First-principles data

1. TiTaWMo (Cmm2), -1.6% biaxial strain in the (010) plane: PW91 calculated VBM–CBM gap 0.00 eV
2. cubic PdS<sub>2</sub>: PET-MAD-S 1.6 (machine-learned potential) volume per atom 17.4 Å3/atom [measured: PdS2 (Pbca): volume 18.99 Å³/atom (diffraction)]
3. Nb<sub>3</sub>VC<sub>2</sub>N<sub>2</sub> (R3m): PET-OMAD-S (machine-learned potential) Hill-averaged shear modulus G<sub>H</sub> 127.5 GPa, modulus of elasticity (Hill average) 333.3 GPa, elastic constant C<sub>11</sub> 455.3 GPa, elastic constant C<sub>12</sub> 175.0 GPa, elastic constant C<sub>13</sub> 229.3 GPa, elastic constant C<sub>33</sub> 410.6 GPa
4. lanthanum ruthenium iron silicide La<sub>2</sub>Ru<sub>3</sub>Fe<sub>3</sub>Si<sub>4</sub> (P2/m), -1.5% uniaxial strain along [010], other dimensions held: DFT-r2SCAN magnetization M 0.42 Bohr magnetons per atom
5. TiMoCo (Ima2), +2.4% biaxial strain in the (100) plane: r2SCAN+rVV10 density of states N(E) averaged over approximately E<sub>F</sub> ± 0.2 eV 1.038 states/eV per atom, strain energy E<sub>s</sub> 18.11 meV/atom, average in-plane stress (tensile positive) 8.415 GPa
6. ordered ZnGa<sub>1.5</sub>Al<sub>0.5</sub>O<sub>4</sub> (R-3m), -0.75% biaxial strain in the (0001) plane: DFT-PBEsol m<sub>e</sub>* 0.26 m0
7. TiSiC<sub>2</sub> (P3m1), on the lattice of ZrSiC2: DFT-PBE frequency of the lowest Γ-point optical mode (negative values denote imaginary frequencies) 108.9 1/cm, ε<sub>∞</sub> (isotropic average) 12.90, long-wavelength index of refraction (isotropic average) 3.591
8. monoclinic InSe (C2/m), +2.4% biaxial strain in the (001) plane: PBE+D3(BJ) calculated minimum direct band gap 0.920 eV [measured: unstrained InSe (hexagonal layered): smallest direct gap 1.4 eV]
9. magnesium chromium sulfide MgCr<sub>4</sub>S<sub>8</sub> (R3m), +4.5% uniaxial strain along [11-20], other dimensions held: DFT-PBE density of states N(E) averaged over approximately E<sub>F</sub> ± 0.4 eV 0.409 states/eV per atom, spin polarization near the Fermi level 88.60 %, highest spin magnetic moment among all atomic sites 2.827 μB, strain energy E<sub>s</sub> 10.36 meV/atom, uniaxial stress σ (positive in tension) 3.838 GPa
10. LiF<sub>2</sub>H (R-3m), +2% biaxial strain in the (0001) plane: DFT-PBE strain energy E<sub>s</sub> 0.822 meV/atom, average in-plane stress (tensile positive) 1.503 GPa
11. rock-salt TiC (Fm-3m), +2% uniaxial strain along [001]: DFT-PBEsol density of states N(E) averaged over approximately E<sub>F</sub> ± 0.2 eV 0.152 states/eV per atom, ⟨v<sub>F</sub>⟩ 5.617 10⁵ m/s, strain energy E<sub>s</sub> 5.265 meV/atom, uniaxial stress σ (positive in tension) 9.205 GPa
12. rubidium magnesium nickel fluoride Rb<sub>4</sub>MgNi<sub>3</sub>F<sub>12</sub> (Cmmm): PBE+U magnetization M 0.10 Bohr magnetons per atom